Calculated properties

tetragonal ZrHf3O8 (I-42m) was studied in hybrid DFT (HSE06), where its computed electronic band gap equals 6.14 eV.

Experimentally, Mg3BN3 (P63/mmc) at ambient pressure has a volume of 12.46 Å³/atom (diffraction). Mg3BN3 (P4/mmm) (at 8 GPa) was studied in DFT (PBEsol), where its volume equals 10.0 Å³ per atom.

Within DFT (r2SCAN), tetragonal Ga2SiS (I-42d) is found to have a ΔE_f of -0.35 eV/atom.

Within MACE-MPA-0 (machine-learned potential), monoclinic Au2GaScO6 (P2/m) is found to have a bulk modulus B of 117 GPa.

ZrAg5 (Cmmm) was studied in DFT (PBEsol), where its volume equals 17.6 Å³ per atom.

tetragonal GaAlZnSe4 (I-4) was studied in PET-OMAD-S (machine-learned potential), where its Hill shear modulus equals 25.98 GPa, its E_Hill equals 64.33 GPa, its second-order elastic constant C11 equals 60.46 GPa, its second-order elastic constant C12 equals 27.04 GPa, its second-order elastic constant C13 equals 31.67 GPa and its second-order elastic constant C33 equals 68.14 GPa.

trigonal BaSrZn2SiSn (P3m1) was studied in DFT (r2SCAN), where its density of electronic states g(E) within roughly 0.2 eV on either side of the Fermi level equals 0.239 states/eV per atom, its mean ρ_0 × λ over crystal directions equals 55.66 10⁻¹⁶ Ω m² and its resistivity–mean free path product in the basal plane equals 41.37 10⁻¹⁶ Ω m².

Within SevenNet-0 (machine-learned potential), tetragonal GaZn2CaSi (I-4m2) (remark: without LO-TO splitting) is found to have a maximum zone-center phonon frequency (no LO-TO splitting) of 216 cm-1.

Ca4PNBr2 (P2/m) was studied in DFT (r2SCAN) (remark: doubtful), where its hole effective mass (harmonic mean over directions) equals 0.807 m0.

tetragonal TaLiNaCsS4 (I-4) was studied in hybrid DFT (HSE06), where its calculated density equals 3.489 g/cm3, its average distance from each atom to its closest neighbor equals 2.535 Å, its unit-cell parameter a equals 7.045 Å, its c lattice constant equals 9.055 Å, its mean separation ⟨d⟩ between sodium and its 4 closest neighbors equals 2.911 Å and its mean separation ⟨d⟩ between lithium and its 4 closest neighbors equals 2.567 Å.

orthorhombic Mo5Nb (Cmmm) was studied in hybrid DFT (HSE06), where its lowest q = 0 optical phonon frequency ν_opt (minus sign if imaginary) equals 171.5 cm-1.

Within r²SCAN+D3(BJ), TiSnPt3Se10 (P3m1) (at 1.5 GPa) is found to have a unit-cell parameter a of 3.707 Å, a c lattice constant of 27.02 Å, a calculated density of 7.962 g/cm3, an average distance from each atom to its closest neighbor of 2.552 Å and an average Ti-site bond length (6 nearest neighbors) of 2.582 Å.